Hf4Zr3B2N6 in C2/m, no spin by r²SCAN → V/N 13.1 Å³/atom
K2PtAs2 in Cmcm, orthorhombic by r²SCAN → shear elastic modulus 12 GPa, E-modulus 31 GPa
ordered Hg0.5Cd0.5O in C2/m, monoclinic by r²SCAN+rVV10 → V/N 15.0 Å³/atom; vs experimental value: volume = 15.04 Å³/atom (diffraction)
Ni3Ge4 in C2/m by r²SCAN → heat of formation -0.19 eV/atom
HoHCl2 in P63/mmc, hexagonal by the study of doping limits (r²SCAN+rVV10, against HSE06's band edges) → E_CBM − E_pin for n-type doping 0.25 eV
Cu2BeGeS4 in I-4, tetragonal, neutral missing copper atom (v_Cu), Cu-rich limit by r²SCAN → E_f 0.66 eV
PbHg2I6 in C2/c by r²SCAN+rVV10 → magnetic moment per atom 0.00 μB per atom
Ti3GaC in Pm-3m, cubic by GGA-PBEsol → shear elastic modulus 106 GPa, E-modulus 263 GPa
zinc-blende beryllium polonide in F-43m, cubic by HSE06 → calculated band gap Eg 2.20 eV
Hg4MnAl2Te8 in I-4m2, tetragonal by r²SCAN+rVV10 → heat of formation -0.34 eV/atom
HgGa2Te2 in R-3m, rhombohedral by HSE06 → calculated direct band gap 1.10 eV, calculated band gap including spin-orbit coupling 0.57 eV
Ca3Au3In(301) slab in Pnma, orthorhombic by r²SCAN → E_vac − EF 3.18 eV
linzhiite (iron disilicide) by r²SCAN (remark: the magnetic order is undecided) → maximum magnetic moment on an individual atom 0.18 μB, net magnetization 0.05 T, magnitude of the spin polarisation P at the Fermi energy 73 %, energy of the lowest non-ferromagnetic order relative to the ferromagnetic state 0.0 meV per magnetic atom
Pb23SnO24 in Amm2, orthorhombic, start: r²SCAN by GW (G₀W₀@r²SCAN) → calculated band gap Eg 1.90 eV
Zr15MoO32 in P1, triclinic by r²SCAN → heat of formation -3.62 eV/atom
ZnInAsSe in R3m, rhombohedral by the study of doping limits (r²SCAN, against HSE06's band edges) → E_CBM − E_pin for n-type doping -0.17 eV, lower of the n-type and p-type doping limits -0.17 eV